Simulation summary

Within DFT (PBEsol), PtRbO6Cl (space group No. 149) is found to have a volume per atom of 14.5 A^3/atom.

stannite-type ZnAg2GeS4 was studied in PET-OMat-S (machine-learned potential), where its volume per atom equals 22.0 A^3/atom.

Within PET-MAD-S 1.6 (machine-learned potential), ordered In0.5Al0.5P (space group No. 115) (+1.5% biaxial strain in the (100) plane) is found to have a volume per atom of 23.5 A^3/atom.

AgPdLaCa (space group No. 216) was studied in DFT-LDA, where its volume per atom equals 22.8 A^3/atom.

Within DFT (PBEsol), ordered AlAs0.4Sb0.6 (space group No. 160) is found to have a volume per atom of 26.6 A^3/atom.

ordered Cs0.25Rb0.75O (space group No. 5) was studied in r2SCAN meta-GGA, where its volume per atom equals 23.1 A^3/atom.

Within PET-MAD-S 1.6 (machine-learned potential), BiIn2RbI6 (space group No. 146) is found to have a volume per atom of 48.1 A^3/atom.

Within PBEsol+D3(BJ), BaLaAgS3 (space group Cmcm) (+3% uniaxial strain along [001]) is found to have a volume per atom of 24.5 A^3/atom.

Within DFT (PBEsol), MoZrSi (space group No. 189) is found to have a volume per atom of 16.4 A^3/atom.

Within DFT (PBEsol), wurtzite cadmium monoxide (space group No. 186) (+1.5% biaxial strain in the (10-10) plane) is found to have a volume per atom of 16.4 A^3/atom. In experiments on unstrained CdO (Fm-3m), the volume is 12.95 Å³/atom (diffraction).

Within r2SCAN+D3(BJ)-ATM, indium monophosphide (InP) (+2.4% uniaxial strain along [110]) is found to have a volume per atom of 25.7 A^3/atom. As measured, unstrained InP (F-43m) has a volume of 25.03 Å³/atom (diffraction).

Within r2SCANh, CdCu2GeSeS3 (space group No. 1) is found to have a volume per atom of 20.6 A^3/atom.

Within CHGNet 0.3.0 (machine-learned potential), CoK2F2Br2 (space group No. 12) (-1% biaxial strain in the (001) plane) is found to have a volume per atom of 23.3 A^3/atom.

Within r2SCAN meta-GGA, AgTeO (space group No. 1) (-3% biaxial strain in the (001) plane) is found to have a volume per atom of 20.1 A^3/atom.

wurtzite beryllium monosulfide (space group No. 186) was studied in HSEsol, where its volume per atom equals 14.1 A^3/atom.

Within WC, BT2 (BaTi2O5) (space group No. 59) is found to have a volume per atom of 14.6 A^3/atom. As measured, BaTi2O5 (C2) has a volume of 12.70 Å³/atom (293 K, diffraction).